Calculated properties

Compound	Space group	System	observed	Method	Remark	Result
L10 NiFe	P4/mmm	+2.25% uniaxial strain along [110]	-	MEAM (force field)	without LO-TO splitting	top zone-centre optical mode 262 cm⁻¹
Pd8Ga6SnGe	R3	+0.5% biaxial strain in the (0001) plane	-	PET-OMAD-S (machine-learned potential)	-	strain energy 0.443 meV atom⁻¹; average in-plane stress (tensile positive) 0.912 GPa
SeTeZn<sub>2</sub>	No. 160	ordered, space group R3m, 50% unlike pairs	-	Stillinger-Weber (force field)	-	energy difference ΔE with respect to the R3m arrangement having 25% dissimilar-atom pairs 0.681 meV atom⁻¹
CsMgP	No. 129	-	-	HSE06	-	compression modulus 18 GPa
C<sub>12</sub>H<sub>12</sub>Br<sub>2</sub>Cl<sub>2</sub>CuN<sub>2</sub>	No. 2	-	volume 12.40 Å³/atom (111 K, diffraction)	r2SCAN+D3(BJ)	-	atomic volume 12 Å³ per atom
Ag<sub>4</sub>Au<sub>3</sub>Co<sub>2</sub>In<sub>3</sub>	No. 156	-	-	r²SCAN	-	magnetic moment per atom 0.3 μ_B/atom
Co<sub>6</sub>Cu	No. 12	-	-	PBEsol	-	density of electronic states g(E) within roughly 0.2 eV on either side of the Fermi level 1.043 states/eV per atom; spin polarisation of the electronic states near the Fermi level -69.97 %; largest atomic spin magnetic moment 1.661 μB
SSb<sub>4</sub>Se<sub>5</sub>	No. 12	-	-	PET-OMat-S (machine-learned potential)	-	compression modulus 24 GPa
BaPbAl4O8	Pm	-	-	HSE06+BSE	-	E<sub>b</sub> (lowest direct exciton) 1.098 eV; E<sub>X</sub> (lowest bright state) 4.771 eV; BSE refractive index at 589 nm 1.858
C<sub>9</sub>H<sub>9</sub>ClN<sub>2</sub>O<sub>2</sub>	No. 2	(001) in-plane biaxial strain of +2.4%, no out-of-plane cell relaxation	-	LDA	doubtful	electron effective mass m* 2.97 m_e
Ba<sub>2</sub>F<sub>12</sub>HfZr	No. 21	-	-	PBEsol	doubtful	electron effective mass m* 7.44 m_e
TiV2W	Immm	-	-	r²SCAN	-	cell parameter a 3.098 Å; b-axis lattice constant 4.427 Å; lattice parameter c 8.634 Å; mass density 9.357 g/cm^3; average nearest-neighbor distance ⟨d<sub>NN</sub>⟩ 2.604 Å; d<sub>min</sub>(Ti–first shell) 2.701 Å
C<sub>2</sub>H<sub>6</sub>Cd	No. 14	at p = 2 GPa	C2H6Cd (P21/c) at ambient pressure: volume 11.16 Å³/atom (150 K, diffraction)	rVV10	-	atomic volume 9 Å³ per atom
alpha-Cl<sub>6</sub>W	-	at p = 3 GPa	-	r2SCAN+rVV10	-	harmonic mean of the directional hole effective masses 0.748 m_e
Ca2Ag7AuP4	Pm	+2.4% biaxial strain in the (001) plane, other dimensions held	-	r²SCAN	-	density of electronic states g(E) within roughly 0.4 eV on either side of the Fermi level 0.146 states/eV per atom; strain energy 11.80 meV atom⁻¹; average in-plane stress (tensile positive) 4.049 GPa
AgCo<sub>4</sub>Nb<sub>3</sub>	No. 156	-	-	PET-OMat-S (machine-learned potential)	without LO-TO splitting	top zone-centre optical mode 252 cm⁻¹
B<sub>2</sub>Ga<sub>2</sub>Ru<sub>3</sub>	No. 65	ε_[001] = +3.6%, uniaxial	-	r2SCAN+SOC	-	computed energy band gap 0.0 eV
La<sub>3</sub>MgO	No. 221	ε_[001] = -1%, uniaxial	-	OFR2	-	density of electronic states g(E) within roughly 0.2 eV on either side of the Fermi level 0.782 states/eV per atom
AgMgPdZr	No. 216	fixed MgZrPdZn cell	-	r²SCAN	-	density of electronic states g(E) within roughly 0.2 eV on either side of the Fermi level 0.699 states/eV per atom; avg. Fermi velocity v<sub>F</sub> 4.376 10⁵ m/s; Hill-averaged shear modulus G<sub>H</sub> 37.42 GPa; aggregate Young's modulus Y (VRH) 103.2 GPa; elastic constant C<sub>11</sub> 175.7 GPa; elastic constant C<sub>12</sub> 126.3 GPa
Al<sub>3</sub>CuRu<sub>2</sub>	No. 123	-	-	SevenNet-l3i5 (machine-learned potential)	-	formation enthalpy -0.6 eV per atom
BaAlBO3F2	P63/m	at 4 GPa	BaAlBO3F2 (P-62c) at ambient pressure: optical gap 7.52 eV (UV absorption edge)	AM05	-	computed energy band gap 6.7 eV
Cu4Al	P213	-	-	vdW-DF3-opt2	-	atomic volume 12 Å³ per atom
MoO<sub>4</sub>Zn<sub>2</sub>	No. 15	ε_[010] = +1.2%, uniaxial	-	GLLB-SC	-	computed E<sub>g</sub> (direct) 1.269 eV
MnNiPt6	I4/mmm	-	-	PBEsol+DMFT	-	maximum PM-phase persistent d-shell moment 3.870 μB; maximum instantaneous local moment of a d shell 3.995 μB